Formula & Symmetry & System & Method & Remark & Result & measured \\
\hline
Cu5Ni & #65 & at 5 GPa & AM05 & - & volume 10.7 Å³/atom & - \\
C5H5ClIP & #11 & - & HSE06+D3(BJ) & doubtful: it includes the strain energy of another functional's geometry & enthalpy of formation 0.01 eV atom⁻¹ & - \\
InAlGa2Cu4Pd4Sc4 & #121 & - & PET-OMAD-S (machine-learned potential) & - & G_VRH 36.08 GPa; polycrystalline Young's modulus (Hill) 98.16 GPa; elastic constant C11 145.6 GPa; elastic constant C12 102.0 GPa; elastic constant C13 104.2 GPa; elastic constant C33 142.0 GPa & - \\
Hf3ZnO & Cmcm & - & PET-OMat-S (machine-learned potential) & - & B0 139 GPa & - \\
Zn2SnCdTe4 & #82 & -0.75% biaxial strain parallel to (001) & HSE06 & - & unit cell dimension a 6.530 Å; c 12.84 Å; ρ 5.289 g/cm^3; mean NN distance 2.745 Å; smallest first-neighbour distance of cadmium 2.863 Å; maximum first-shell bond length around cadmium 2.863 Å & - \\
Sc2FeAl4Ge2 & I4/mmm & - & r²SCAN & - & volume 16.9 Å³/atom & - \\
In3AuAg12 & #123 & - & SOGGA & - & enthalpy of formation -0.07 eV atom⁻¹ & - \\
Sn3PtS6Se2 & #5 & - & PBEsol & - & harmonic mean of the directional hole effective masses 0.913 m_e & - \\
Al9NbTi2 & #12 & +2% biaxial strain parallel to (001) & LDA & - & computed E_gap 0.00 eV & - \\
CdMgSe2 & #164 & - & r2SCAN+SOC & - & volume 21.9 Å³/atom & - \\
CaCd2P2 & P-3m1 & -2% biaxial strain in the (0001) plane & PBE0@PBE & - & computed min. direct gap 2.339 eV & unstrained CaCd2P2 (P-3m1): band gap = 1.58 eV (powder, photoluminescence) \\
Li2Ca2STeF2 & #99 & - & r2SCAN+rVV10 & - & ρ 3.455 g/cm^3; mean NN distance 2.426 Å; unit cell dimension a 3.969 Å; c 8.898 Å; average nearest-neighbor distance at the 4-coordinate Ca site 2.350 Å & - \\
Si5C3 & #115 & - & WC & - & volume 13.2 Å³/atom & - \\
Ti3MoC4 & I4/mmm & - & rVV10 & doubtful: it includes the strain energy of another functional's geometry & enthalpy of formation -0.67 eV atom⁻¹ & - \\
Rh3Cr & #221 & - & LDA & - & element-resolved orbital moment for the most magnetic element -0.008 Bohr magnetons & - \\
Au2TlKI4 & #23 & - & PBEsol & - & computed min. direct gap 2.303 eV & - \\
Pb3Ba & #221 & - & r²SCAN & - & computed E_gap 0.00 eV & Pb3Ba (R-3m): band gap = 0 eV (a metal, no gap) \\
TaW2TiC4 & #12 & - & MACE-MPA-0 (machine-learned potential) & without LO-TO splitting & ω_max(Γ) 656 cm⁻¹ & - \\
Hf2CoAl3 & Cmmm & on the lattice of Ti2CoAl3 & PBEsol & - & mean NN distance 2.629 Å; average nearest-neighbor distance at the 12-coordinate Hf site 2.761 Å & - \\
Ba2ZnHgO4 & P2/m & - & PBEsol & - & Debye temperature from elastic constants 176.7 K & - \\
Bi2Pb2S5 & #164 & ordered P-3m1 structure with 0% unlike-atom pairs & rev-vdW-DF2 & - & enthalpy of formation -0.42 eV atom⁻¹ & - \\
RhSbS & #31 & - & PBEsol & without LO-TO splitting & ω_max(Γ) 341 cm⁻¹ & - \\
Ag7Nb & #225 & - & HISS & - & volume 17.9 Å³/atom & - \\
PdNbSi & #62 & ε_biax = +2.4% in the (010) plane, all other strains zero & r²SCAN & - & mean density of states in a window of roughly ±0.4 eV centred on EF 0.543 states/eV per atom; half-trace of the in-plane stress tensor (compression negative) 9.299 GPa & - \\
GaIn4B2Sb7 & #44 & - & PBEsol & - & enthalpy of formation 0.19 eV atom⁻¹ & - \\
simple hexagonal Ge & - & - & LDA & - & volume 17.9 Å³/atom & Ge (Fd-3m): volume = 22.63 Å³/atom (298 K, diffraction) \\
Sc2YS3 & #164 & -2% [11-20] uniaxial strain & r²SCAN & - & volume 18.7 Å³/atom & - \\
ZnLa2BaS5 & #140 & - & r²SCAN & - & computed min. direct gap 1.861 eV & - \\
ScLuTe2 & #164 & - & r²SCAN & - & mean density of states in a window of roughly ±0.4 eV centred on EF 0.549 states/eV per atom & - \\
γ-PbGe4O9 & - & +3.6% [100] uniaxial strain & PBEsol & - & average electron effective mass 1.46 m_e & - \\
okayamalite (Ca2B2SiO7) & - & +2% [100] uniaxial strain & HSE06 & - & computed min. direct gap 7.727 eV & - \\
C2H8FN4O4P & #9 & at 1.5 GPa & DSH & - & computed min. direct gap 9.221 eV & - \\